First-principles data

We ran PBEsol on a (100) surface slab of ordered W₀.₇₅Mo₀.₂₅C (film thickness ca. 7 Å, Miller–Bravais indices {11-20} in the hexagonal parent, Cr substitution at the outermost Mo positions) and found that its calculated bandgap is 0.0 eV.
When a sheet of GeSeTe (space group P3m1) (1 layer) is calculated with rev-vdW-DF2, the calculated bandgap is 0.0 eV.
We ran HSE06 on a (112̄0) surface slab of Ta₃TiC₄ (~8 Å thick ({110} of the parent cubic lattice), outermost Ta replaced by V) and found that its calculated bandgap is 0.0 eV.
We ran WC on the (100) surface of CaAuZn3 (space group I4mm) (4.1 Å film) and found that its calculated bandgap is 0.0 eV.
When Ag₃Au (space group Pmmn) is calculated with HSE06, the calculated bandgap is 0.0 eV.
When tetragonal STO is calculated with HSE06, the calculated bandgap is 3.4 eV. Experimentally, it has a band gap of 3.26 eV (perovskite, single crystal, 3 K, optical absorption).
When ordered Mg₀.₅Cd₀.₂₅Zn₀.₂₅Se (space group Cm) is calculated with HSE06, the calculated bandgap is 2.3 eV.
We ran r2SCAN+SOC on Nb₈Ir (space group Fmmm) and found that its calculated bandgap is 0.0 eV.